Calculated properties

DFT (PBE) predicts that CLuMoS (No. 186) has a magnetic moment per atom of 0.00 μB/atom. DFT (PBE) predicts that HoCo4B4 (P42/nmc) has an E_f of -0.51 eV atom⁻¹. r2SCAN meta-GGA gives AlPtSc (No. 187) an E_f of -1.04 eV atom⁻¹. r²SCAN+U gives F3Mo (No. 221) an E_f of -2.77 eV atom⁻¹. the Bethe-Salpeter equation (on r²SCAN's bands) predicts that LiN3Si2 (No. 36) has a Bethe-Salpeter binding energy Eb of the first singlet exciton of 0.730 eV, a splitting between the lowest singlet and the lowest bright exciton of 41 meV, an energy of the first non-dark singlet exciton relative to the lowest singlet of 41 meV, a total oscillator strength per unit volume of the lowest-energy bright exciton of 0.19 per nm³, a f_osc (first bright exciton, optimal polarization) of 0.6 per nm³ and an E(S1) − E(T1) of 205.6 meV. r2SCAN meta-GGA predicts that CdNa2O2 (No. 9) has an E_f of -1.33 eV atom⁻¹. r²SCAN+U gives CrF6Li3 (No. 118) an E_f of -3.12 eV atom⁻¹. r²SCAN+rVV10 predicts that NbI3Br (C2/m) has a cell volume per atom of 34.9 Å³ per atom. As measured, As2K4Zn (R-3m) has a volume of 36.67 Å³/atom (293 K, diffraction). r2SCAN meta-GGA gives As2K4Zn (No. 166) a cell volume per atom of 36.4 Å³ per atom. r²SCAN+U gives CoMn2F6 (C2/c) a theoretical band gap Eg of 3.69 eV. r2SCAN meta-GGA predicts that C14 GdRe2 has an E_f of -0.12 eV atom⁻¹. r2SCAN meta-GGA gives Al3Fe4W (No. 139) a largest atom-resolved magnetic moment of 0.72 μB, a net magnetization of 0.00 T, an abs((N_↑ − N_↓)/(N_↑ + N_↓)) at EF of 0.0 % and a magnetic energy difference ΔE = E_other − EFM (lowest-energy other order) of -4 meV per magnetic atom. r2SCAN meta-GGA gives ClLuS (No. 14) a magnetic moment per atom of 0.00 μB/atom. r²SCAN+U gives CoFe3O6 (C2) a largest atom-resolved magnetic moment of 3.89 μB, a net magnetization of 0.65 T and a magnetic energy difference ΔE = E_other − EFM (lowest-energy other order) of -249.4 meV per magnetic atom. r²SCAN+U gives Fe6Mn4O13 (No. 217) a largest atom-resolved magnetic moment of 4.06 μB, a net magnetization of 0.00 T and a magnetic energy difference ΔE = E_other − EFM (lowest-energy other order) of -244.5 meV per magnetic atom. DFT (PBE) gives UCoC2 (P4/nmm) an E_f of -0.16 eV atom⁻¹. r²SCAN+U predicts that CaNi(SeO3)2 (P-1) has a cell volume per atom of 14.5 Å³ per atom. DFT (PBE) predicts that PaSbTh (No. 129) has a volumetric mass density of 11.31 g/cm³, an energy relative to competing phases of 119 meV atom⁻¹, a cohesive energy of 5.80 eV atom⁻¹ and a total density of states (TDOS) at EF of 1.82 per eV per atom. DFT (PBE) predicts that AlCsS2 (No. 70) has an E_f of -1.35 eV atom⁻¹. r²SCAN+U predicts that Al5CrH6O12 (No. 11) has an E_f of -2.46 eV atom⁻¹. a study of an altermagnet's splitting in HSE06 (with r²SCAN+U's k-mesh correction) predicts that Fe2O5Ti (No. 9) (remark: from a coarse k-mesh) has a mean AM spin splitting at the HSE06 level of 0.059 eV. In the lab, PbSeO4 (Pnma) shows a volume of 14.37 Å³/atom (diffraction). r2SCAN meta-GGA gives PbSeO4 (I41/a) a cell volume per atom of 14.4 Å³ per atom. r²SCAN+U fit to orders predicts that F6MgV (No. 2) has a magnon bandwidth W from a fit to the energies of magnetic configurations of 2 meV, a Curie-Weiss temperature from energy mapping of 3 K and a spin-wave stiffness D from energy mapping of 6 meV Å². r2SCAN meta-GGA predicts that MoN2Sr (No. 194) has a volumetric mass density of 7.13 g/cm³, a cohesive energy of 5.03 eV atom⁻¹ and a total density of states (TDOS) at EF of 0.02 per eV per atom.